- tetragonal ZrCu2Si2 [#139]: r²SCAN density of states N(E) averaged over approximately E_F ± 0.2 eV 0.244 states/eV per atom
- trigonal Sc3Ga2Al3N8 [#156], Zn atom occupying a Ga lattice site (site 2 of 2), 1 out of 6: r2SCAN+rVV10 (remark: doubtful: the moment doesn't fit the electron count, so bands are partly filled on this k-mesh) total magnetization of the cell 0.750 μB, largest atomic spin magnetic moment 0.130 μB
- monoclinic WTi2SnS8 [#12]: GFN1-xTB (tight binding) density of states N(E) averaged over approximately E_F ± 0.4 eV 0.743 states/eV per atom
- Hf6CoP2 [P31m], Mo substituting for Hf (14-fold site), 1 in 18: GAM substitution energy 0.3 eV
- stannite Cu2HgSnSe4, Mg atom occupying a Sn lattice site, 1 out of 4: LDA (remark: doubtful: it includes the strain energy of another functional's geometry) substitution energy -0.9 eV
- In4Al3Sb7 [Imm2], neutral In vacancy (site 2 of 2), 28-atom cell, from the pure elements: GGA-PBEsol (remark: doubtful) defect formation energy 2.3 eV
- hexagonal ScNi5 [#191]: WC net spin moment 0.2 μ_B/atom
- rutile GeO2 [#136], Te atom occupying a Ge lattice site, 25% Te doping: rev-vdW-DF2 calculated width of the largest electronic gap close to E_F 0.270 eV, calculated energy of the lowest unoccupied state relative to the highest occupied state 0.270 eV; vs experimental value: undoped GeO2 (rutile, P42/mnm): band gap = 4.6 eV
- hexagonal MnNiSn [#194], (11-20) slab, thickness t = 6.5 Å: HSE06 net spin moment 1.5 μ_B/atom
- rhombohedral TaVMoC2 [#160], (11-20) slab, thickness t = 9.1 Å: HISS+SOC (remark: doubtful: it includes the strain energy of another functional's geometry) specific surface energy 3.3 J/m^2
- MgPt5Al2 [I4/mmm]: HSE06 (remark: doubtful: it includes the strain energy of another functional's geometry) heat of formation -1.0 eV/atom
- InAl2BP4 [Amm2], Be substituting for B, 1 in 4: HSE06 calculated width of the largest electronic gap close to E_F 1.243 eV, calculated energy of the lowest unoccupied state relative to the highest occupied state 0.000 eV
- orthorhombic Ti3Nb3Ge4 [#38], neutral Ge vacancy (site 2 of 3), 40-atom supercell, referenced to the pure elements: GGA-PBEsol defect formation energy 3.1 eV
- triclinic Ga4Al2PAs5 [#1]: r²SCAN a 3.990 angstrom, b-axis length 6.902 angstrom, unit-cell edge length c 10.54 angstrom
- rhombohedral Hf3ZrC2N2 [#160], (11-20) slab, thickness t = 6.5 Å: vdW-DF-cx work function 3.1 eV
- tetragonal LaPtInGa2 [#129], (1 0 0) slab, thickness t = 6.6 Å: HSE06 calculated band gap 0.0 eV
- orthorhombic Y4Co3Zn [#25], neutral Y vacancy (next to 5 Co and 2 Zn), 32-atom supercell, referenced to the pure elements: MACE-MPA-0 (machine-learned potential) (remark: doubtful: it relaxed to a cell whose proportions differ from the given one's by over 8%) defect formation energy 2.8 eV
- rhombohedral Na2LiTlCl6 [#146], neutral Tl vacancy, 40-atom supercell, referenced to the pure elements: r2SCAN+D3(BJ)-ATM (remark: doubtful: it includes the strain energy of another functional's geometry) defect formation energy 5.9 eV
- monoclinic MgBi2 [#12]: r²SCAN density of states N(E) averaged over approximately E_F ± 0.4 eV 0.415 states/eV per atom
- YTi2Ir2 [I4/mmm], (100) surface, 6.3 Å film: r²SCAN specific surface energy 1.9 J/m^2
- tetragonal Rb2PdI6 [#87]: optB86b-vdW calculated width of the largest electronic gap close to E_F 0.248 eV, calculated energy of the lowest unoccupied state relative to the highest occupied state 0.248 eV
- rhombohedral VGaO2 [#166]: rMS-RPBEl (remark: doubtful: it includes the strain energy of another functional's geometry) heat of formation -1.6 eV/atom
- tetragonal YAlSi [#109]: PET-MAD-S 1.6 (machine-learned potential) average volume per atom 20 Å3/atom; vs experimental value: YAlSi (Cmcm): volume = 19.57 Å³/atom (diffraction)
- Nb2VC2, (001) thin film, ≈11-Å-thick layer, indices in the ordered crystal's lattice basis: HSE06 calculated band gap 0.0 eV
- tetragonal HfMn4As2 [#136], (1 0 0) slab, thickness t = 6.9 Å: GGA-PBEsol (remark: doubtful) mean NN distance 2.436 angstrom, vertical distance between the film's topmost and bottommost nuclei 6.547 angstrom, shortest interatomic distance 2.357 angstrom
- rhombohedral Mg2GaAl3O8 [#160], N atom occupying an O lattice site (next to 3 Al and 1 Mg), 1 out of 32: r²SCAN a 5.740 angstrom, unit-cell edge length c 14.14 angstrom, mean distance between the dopant and its 4 nearest neighbours 1.964 angstrom, change in cell volume per atom 0.491 %
- cubic BaSr2O [#227], K atom occupying a Sr lattice site, 1 out of 16: MACE-MPA-0 (machine-learned potential) substitution energy 1.1 eV
- Pt2CuAl [P4/mmm], Si substituting for Al, 25% Si: optB88-vdW density of states N(E) averaged over approximately E_F ± 0.4 eV 0.224 states/eV per atom
- Ti2Ru4PtAl3 [R3m], (11-20) surface, 4.3 Å film: HSE06 work function 4.6 eV
- triclinic NiPdF10 [#2]: TM (remark: doubtful: it includes the strain energy of another functional's geometry) heat of formation -1.1 eV/atom
- trigonal RbCaVCl6 [#149], neutral Cl interstitial, 27-atom supercell, referenced to the pure elements: GGA-PBEsol defect formation energy -0.6 eV
- MnB2GeO6 [R-3]: r2SCAN+rVV10 calculated width of the largest electronic gap close to E_F 3.109 eV, calculated energy of the lowest unoccupied state relative to the highest occupied state 3.109 eV